DFT results

Q: What does rev-vdW-DF2 give for S1 Se1 Sn1 Zn1 (P3m1)?
A: The theoretical lowest direct bandgap is 0.857 eV.

Q: What does DFT-HSE06 give for chalcopyrite CdSnAs₂ (biaxially strained by -1.5% in the (001) plane)?
A: The theoretical lowest direct bandgap is 0.358 eV, the E_strained − E_unstrained is 3.631 meV per atom and the average in-plane normal stress (+ tensile, − compressive) is -1.329 GPa.
Experimentally, unstrained CdSnAs2 (I-42d) has a band gap of 0.22 eV (polycrystal, 98% dense, thermal activation of high-temperature resistivity).

Task: estimate the HISS result for Ca5 Li1 Sn1 Zn5 (Imm2).
Answer: electronic density of states near the Fermi level (within about 0.4 eV) 0.417 states/eV per atom

Q: What does TASK give for As1 Ca2 N3 (Cmc2₁)?
A: The theoretical lowest direct bandgap is 4.150 eV.

Q: What does vdW-DF2 give for Au2 Ga2 Pd3 (C2/m) (remark: doubtful: it includes the strain energy of another functional's geometry)?
A: The heat of formation is -0.17 eV per atom.

Q: What does MS1 give for 21R-SiC (R3m) (+2.25% shear strain between [1-100] and [0001])?
A: The theoretical lowest direct bandgap is 3.342 eV.
Experimentally, unstrained SiC (cubic, F-43m) has a smallest direct gap of 6.0 eV (300 K).

Task: estimate the DFT-PBEsol result for TiSeO (P31) (on the lattice of GeSeO).
Answer: conduction-band effective mass 4.49 m_e

Task: estimate the DFT-r2SCAN result for Hf5 Zn1 (P4/mmm).
Answer: electronic density of states near the Fermi level (within about 0.2 eV) 1.045 states/eV per atom, Voigt–Reuss–Hill shear modulus 53.66 GPa, E_VRH 138.4 GPa, elastic tensor component C11 187.0 GPa, elastic tensor component C12 52.27 GPa and elastic tensor component C13 93.26 GPa

Q: What does DD-r2SCANH give for CuBiO2 (P21/m)?
A: The theoretical band gap E_g is 1.87 eV.

Q: What does DFT-r2SCAN give for Cu1 In9 Ni5 (P31m)?
A: The electronic density of states near the Fermi level (within about 0.4 eV) is 0.288 states/eV per atom.

Task: estimate the DFT-r2SCAN result for Au4 Co1 Ru4 (I4/mmm) (-3.6% (100) biaxial strain, out-of-plane dimension fixed).
Answer: magnetic moment per atom 0.47 μB per atom

Task: estimate the DFT-HSE06 result for Ag1 Al1 Cd2 Se4 (P1) (P1 ordering, 50% unlike pairs).
Answer: heat of formation -0.71 eV per atom

Task: estimate the revM06 result for Al3 C1 N1 P2 Si1 (P1).
Answer: theoretical band gap E_g 2.03 eV

Task: estimate the DFT-HSE06 result for Cu1 Ni6 Ru1 (P4/mmm).
Answer: theoretical band gap E_g 0.00 eV

Task: estimate the DFT-PBEsol result for In4AlP4Sb (Imm2).
Answer: volume per atom 25.9 Å³/atom

Q: What does rVV10 give for C₅H₆N₂O₅ (P1̄)?
A: The theoretical lowest direct bandgap is 2.549 eV.

Q: What does DFT-PBEsol give for Ge6Si5C5 (Cm) (at 6 GPa)?
A: The theoretical band gap E_g is 0.00 eV.

Task: estimate the r2SCAN+D3(BJ) result for C₃H₉ClSi (P2₁/m) (+3% (100) biaxial strain, out-of-plane dimension fixed).
Answer: conduction-band effective mass 0.54 m_e

Task: estimate the DFT-PBEsol result for Co1 Cu1 S2 Y4 (Amm2).
Answer: electronic density of states near the Fermi level (within about 0.2 eV) 0.620 states/eV per atom

Q: What does HSE12s give for InSb-I (remark: doubtful: it includes the strain energy of another functional's geometry)?
A: The energy relative to the C2/m phase is -361.2 meV per atom.

Q: What does r2SCAN+D3(BJ) give for C₈H₁₈N₂O₄ (C2/m)?
A: The longest center-to-vertex distance in the H coordination polyhedron is 1.092 Å.

Task: estimate the BEEF-vdW result for Ag3 Cs2 Fr1 Sb2 (R3̄m).
Answer: theoretical lowest direct bandgap 1.484 eV

Q: What does DFT-PBEsol give for Mg1 O6 Sn2 Zn1 (R3) (in the ZnCdSn₂O₆ lattice)?
A: The conduction-band effective mass is 0.21 m_e.

Q: What does MACE-MPA-0+D3(BJ) (machine-learned potential) give for O4 Rb3 Re1 (Imm2) (+1.2% uniaxial deformation along [001]) (remark: doubtful: it relaxed to a cell whose proportions differ from the given one's by over 8%)?
A: The E_strained − E_unstrained is 0.310 meV per atom and the uniaxial stress (tension positive) is 0.368 GPa.

Q: What does DFT-r2SCAN give for HfTiSe4 (P-1) (remark: doubtful: the gap is so narrow that the bands may be crossed or inverted)?
A: The theoretical band gap E_g is 0.07 eV.

Q: What does MACE-MPA-0+D3(BJ) (machine-learned potential) give for C10H6B2F4N4 (C2/m) (at 4 GPa)?
A: The lowest Γ-point phonon frequency excluding acoustic modes (imaginary reported as negative) is 20.14 cm-1.

Task: estimate the PET-MAD-S 1.6 (machine-learned potential) result for As1 B5 N3 P1 (Imm2).
Answer: heat of formation -0.40 eV per atom

Task: estimate the r2SCAN+rVV10 result for Cl6 Ge2 Pb1 (C2/m).
Answer: distance from germanium to the closest atom in its first coordination shell 2.334 Å and longest center-to-vertex distance in the Ge coordination polyhedron 2.374 Å

Q: What does DFT-HSE06 give for stannite Cu₂ZnGeS₄ (I4̄2m) (strained +1.5% in shear between [001] and [100])?
A: The theoretical band gap E_g is 1.68 eV.
Experimentally, unstrained Cu2ZnGeS4 (stannite, I-42m) has a band gap of 2.25 eV (300 K, direct).

Task: estimate the SOGGA result for Co2 Ni2 Pt3 (I4mm) (under uniaxial strain of +2.4% in the [110] direction, other dimensions fixed).
Answer: magnetic moment per atom 0.86 μB per atom

Q: What does TM give for Bi2 Ge1 O5 (Cmc2₁)?
A: The theoretical band gap E_g is 2.51 eV.
In the lab, Bi2 Ge1 O5 (orthorhombic, Cmc21) shows an optical gap of 3.35 eV (powder, nanostructure, from absorption edge near 370 nm, nanosheet microflowers, UV-vis diffuse reflectance).

Task: estimate the PET-OMAD-S (machine-learned potential) result for Pb3 S3 Se1 Sn1 (R3m).
Answer: bulk modulus B 53 GPa